hexagonal trilithium antimonide; DFT (PBEsol); cell length a 4.643 Å; unit-cell edge length c 8.258 Å; crystallographic density D_x 3.071 g/cc; average distance from each atom to its closest neighbor 2.681 Å; minimum first-shell distance around Li 2.681 Å; largest Li–ligand distance in the first coordination shell 3.046 Å [measured: a = 4.71, c = 8.33 Å (DO18), density = 2.98 g/cm³ (α, X-ray density)]
Mn3GeO4 in Cm; rev-vdW-DF2; cell length a 4.307 Å; lattice parameter b 4.117 Å; unit-cell edge length c 10.60 Å; crystallographic density D_x 5.401 g/cc; average distance from each atom to its closest neighbor 2.021 Å; interaxial angle β in the conventional cell 99.60 °
AgInV2O6 (silver indium vanadium oxide) in P4/mmm, at 16 GPa; DFT (PBEsol); cell length a 3.678 Å; unit-cell edge length c 7.376 Å; crystallographic density D_x 6.998 g/cc; average distance from each atom to its closest neighbor 1.982 Å; minimum first-shell distance around V 1.804 Å; largest V–ligand distance in the first coordination shell 1.884 Å
RbNaLi2Cl6 (rubidium sodium lithium chloride) in Pmm2, at 3 GPa; DFT (PBEsol); cell length a 4.737 Å; unit-cell edge length c 4.506 Å; crystallographic density D_x 2.715 g/cc; average distance from each atom to its closest neighbor 2.508 Å; minimum first-shell distance around Rb 3.268 Å; largest Rb–ligand distance in the first coordination shell 3.355 Å
InGa3As4 (indium gallium arsenide) in Cm, -0.8% biaxial strain in the (100) plane; DFT (PBE); cell length a 15.41 Å; lattice parameter b 4.106 Å; unit-cell edge length c 7.115 Å; crystallographic density D_x 5.179 g/cc; average distance from each atom to its closest neighbor 2.506 Å; minimum first-shell distance around As 2.467 Å
Te2V2O9 in Fdd2, -1% biaxial strain in the (001) plane; DFT (PBE); cell length a 6.913 Å; lattice parameter b 28.76 Å; unit-cell edge length c 7.258 Å; crystallographic density D_x 4.613 g/cc; average distance from each atom to its closest neighbor 1.791 Å; minimum first-shell distance around V 1.622 Å [measured: Te2V2O9 (Fdd2): a = 6.794, b = 28.01, c = 7.218 Å (diffraction, on the paper's own axes)]
PtFeRu2O6 (platinum iron ruthenium oxide) in Cmmm; PBE+U; cell length a 7.289 Å; lattice parameter b 10.09 Å; unit-cell edge length c 3.143 Å
MgCd3ZnTe5 (magnesium cadmium zinc telluride) in Cm; DFT (r2SCAN); cell length a 15.11 Å; lattice parameter b 4.554 Å; unit-cell edge length c 11.17 Å; crystallographic density D_x 5.278 g/cc; average distance from each atom to its closest neighbor 2.750 Å; interaxial angle β in the conventional cell 119.4 °
RbCaBr2I in Pmma, -2.4% uniaxial strain along [001]; DFT (PBE); cell length a 8.570 Å; lattice parameter b 5.716 Å; unit-cell edge length c 8.290 Å; crystallographic density D_x 3.372 g/cc; average distance from each atom to its closest neighbor 3.076 Å; minimum first-shell distance around Rb 3.689 Å
Hf2TiVO8 (hafnium titanium vanadium oxide) in Cm; DFT (PBEsol); cell length a 12.76 Å; lattice parameter b 3.853 Å; unit-cell edge length c 6.666 Å; crystallographic density D_x 6.186 g/cc; average distance from each atom to its closest neighbor 1.887 Å; interaxial angle β in the conventional cell 107.0 °
Hf3Zr2N5 (hafnium zirconium nitride) in C2/m; DFT (r2SCAN); cell length a 10.65 Å; lattice parameter b 3.205 Å; unit-cell edge length c 7.897 Å; crystallographic density D_x 11.16 g/cc; average distance from each atom to its closest neighbor 2.244 Å; interaxial angle β in the conventional cell 119.6 °
Al3PAs2 in P3m1; DFT (PBE); cell length a 3.999 Å; unit-cell edge length c 19.59 Å; crystallographic density D_x 3.204 g/cc; average distance from each atom to its closest neighbor 2.431 Å
GeSiO4 in C2; DFT (PBE); cell length a 5.045 Å; lattice parameter b 8.994 Å; unit-cell edge length c 8.531 Å; crystallographic density D_x 2.827 g/cc; average distance from each atom to its closest neighbor 1.657 Å; interaxial angle β in the conventional cell 91.33 °
NaAsF6 (sodium hexafluoroarsenate(V)) in R-3; DFT (PBE) (remark: doubtful); cell length a 5.418 Å [measured: a = 5.336, c = 13.979 Å (powder XRD)]
MgZnTe2 (magnesium zinc telluride) in R3m; DFT (PBEsol); cell length a 4.407 Å; unit-cell edge length c 21.84 Å; crystallographic density D_x 4.676 g/cc; average distance from each atom to its closest neighbor 2.671 Å
SiGe in P21/m, -2.4% biaxial strain in the (001) plane; DFT (PBE); cell length a 5.465 Å; lattice parameter b 3.878 Å; unit-cell edge length c 8.043 Å; crystallographic density D_x 3.925 g/cc; average distance from each atom to its closest neighbor 2.377 Å; minimum first-shell distance around Si 2.352 Å
MoReS2Se2 in P3m1; PBE+D3(BJ); cell length a 3.184 Å; unit-cell edge length c 24.75 Å; crystallographic density D_x 7.707 g/cc; average distance from each atom to its closest neighbor 2.437 Å
Ta3Nb3C4N2 in Pm, +1.5% uniaxial strain along [001]; DFT (PBE); cell length a 5.355 Å; lattice parameter b 2.956 Å; unit-cell edge length c 9.170 Å; crystallographic density D_x 10.27 g/cc; average distance from each atom to its closest neighbor 2.129 Å; minimum first-shell distance around Nb 2.071 Å
La-Y-Cr-Pb compound La2YCr2Pb7 in Cmmm; DFT (PBE); cell length a 4.897 Å; lattice parameter b 29.41 Å; unit-cell edge length c 4.797 Å
TaCrCo in Amm2; DFT (PBE); cell length a 7.991 Å; lattice parameter b 4.815 Å; unit-cell edge length c 8.238 Å
Ta4MoS8 (tantalum molybdenum sulfide) in P-3m1; PBE+D3(BJ); cell length a 3.280 Å; unit-cell edge length c 24.01 Å; crystallographic density D_x 7.991 g/cc; average distance from each atom to its closest neighbor 2.463 Å
LaYTa2O8 (lanthanum yttrium tantalum oxide) in P2, -2% biaxial strain in the (010) plane; DFT (PBEsol); cell length a 5.094 Å; lattice parameter b 5.672 Å; unit-cell edge length c 5.271 Å; crystallographic density D_x 7.882 g/cc; average distance from each atom to its closest neighbor 1.979 Å; minimum first-shell distance around Ta 1.868 Å
InAl3P4 (indium aluminum phosphide) in P3m1; DFT (PBE); cell length a 3.963 Å; unit-cell edge length c 13.04 Å; crystallographic density D_x 2.993 g/cc; average distance from each atom to its closest neighbor 2.406 Å; minimum first-shell distance around P 2.379 Å; largest P–ligand distance in the first coordination shell 2.571 Å
WMoS4 (tungsten molybdenum sulfide) in Pm; PBE+D3(BJ); cell length a 5.466 Å; lattice parameter b 3.155 Å; unit-cell edge length c 6.280 Å; crystallographic density D_x 6.536 g/cc; average distance from each atom to its closest neighbor 2.402 Å; interaxial angle β in the conventional cell 106.9 °